Calculated properties

According to r2SCAN meta-GGA, cubic Mn3GeC [#221] has a net moment of 1.54 μB/atom.
According to DFT-LDA, trigonal elemental sulfur [#154] (remark: doubtful: it includes the strain energy of another functional's geometry) has an energy relative to the R-3 structure of -10.78 meV/atom.
According to r2SCAN meta-GGA, WMo [R3] (-1.2% biaxial strain in the (10-10) plane) has a volume of 15.9 Å³/atom.
According to MACE-MPA-0 (machine-learned potential), ZnSiN2 [P3m1] (+2.25% biaxial strain in the (0001) plane, other dimensions held) has a lowest optical phonon at the zone centre (negative if imaginary) of 165.8 cm⁻¹.
At the DFT (PBE) level, tetragonal KCsF2 [#123] (on the lattice of CsRbF2) shows a lowest optical phonon at the zone centre (negative if imaginary) of -60.29 cm⁻¹ and a mean electronic relative permittivity of 2.085.
According to DFT (PBEsol), monoclinic Nb3Ta2N5 [#12] (at 4 GPa) has a volume of 10.4 Å³/atom.
According to MACE-MPA-0 (machine-learned potential), tetragonal TaTiBa2O6 [#123] has a volume of 13.8 Å³/atom.
According to PBEsol+U, orthorhombic tantalum(V) oxide [#55] has a calculated smallest direct gap of 2.837 eV. In the lab, Ta2O5 (Amm2) shows a band gap of 4.0 eV (powder, diffuse reflectance).
At the DFT (PBEsol) level, trigonal LuScO3 [#156] (+1.6% biaxial strain in the (0001) plane) shows an energy relative to the unstrained cell of 5.513 meV/atom and a mean in-plane stress, positive in tension of 4.874 GPa.
According to DFT (PBE), a sheet of ZrTiSn2S8 (-1.5% biaxial strain in its plane) has an electron affinity of 6.26 eV.
According to mBJ, α-BIBO (+1.5% biaxial strain in the (100) plane) (remark: doubtful) has a hole mass (harmonic mean over directions) of 1.536 m_e.
At the DFT-LDA level, tetragonal SbNbO4 [#123] (remark: doubtful) shows a density of states within about 0.2 eV of the Fermi level of 0.294 states/eV per atom.
At the DFT (PBEsol) level, rhombohedral hafnium zirconate [#166] shows a calculated smallest direct gap of 3.620 eV.
At the r2SCAN meta-GGA level, triclinic SnZrHf2O8 [#1] shows a mean electron mass of 1.36 m_e.
According to DFT (PBEsol), RbNaO [P4/nmm] (at 3 GPa) has a volume of 19.6 Å³/atom.
At the PET-OMAD-S (machine-learned potential) level, orthorhombic Ge3C [#31] (remark: without LO-TO splitting) shows a top optical phonon of 620 cm-1.
According to PET-OMat-S (machine-learned potential), rhombohedral Sn2Ni2Cu3Ag [#160] (remark: without LO-TO splitting) has a top optical phonon of 192 cm-1.
According to DFT (PBEsol), zinc-blende gallium monoarsenide [#216] has a density of 5.288 g/cm³, a mean distance to the nearest neighbour of 2.453 Å, a lattice constant a of 5.664 Å and a mean distance from the As site to its 4 nearest neighbours of 2.453 Å. Experimentally, it has a density of 5307 kg/m³ (cubic, single crystal) and a = 5.65 Å (zincblende, 298 K).
According to DFT (PBEsol), antiperovskite GaCr3N (+3% uniaxial strain along [111]) has a density of states within about 0.2 eV of the Fermi level of 1.027 states/eV per atom, an energy relative to the unstrained cell of 7.048 meV/atom and a uniaxial stress, positive in tension of 7.056 GPa.
According to DFT-LDA, monoclinic Si8CGe7 [#5] (-0.75% biaxial strain in the (001) plane) (remark: doubtful) has a mean electron mass of 0.27 m_e.
According to PET-MAD-S 1.6 (machine-learned potential), α-dilithium oxide (+1% biaxial strain in the (111) plane) has a lowest optical phonon at the zone centre (negative if imaginary) of 443.4 cm⁻¹.
At the PW91 level, hexagonal niobium monoarsenide [#186] shows a mean Fermi velocity of 1.978 10⁵ m/s.
At the DFT (PBEsol) level, cubic trimagnesium diarsenide [#224] shows a density of 3.161 g/cm³, a mean distance to the nearest neighbour of 2.668 Å, a lattice constant a of 6.163 Å and a mean distance from the Mg site to its 4 nearest neighbours of 2.668 Å. In the lab, it shows a = 6.1 Å (diffraction). In the lab, Mg3As2 (phase not stated) shows a density of 3.148 g/cm³ (298 K, cubic).
According to GW (G₀W₀@PBE), cubic SrTiO3 [Pm-3m] (-1.5% uniaxial strain along [001]) has a calculated band gap of 3.29 eV. Experiment gives unstrained SrTiO3 (cubic perovskite, Pm-3m) a band gap of 3.2 eV.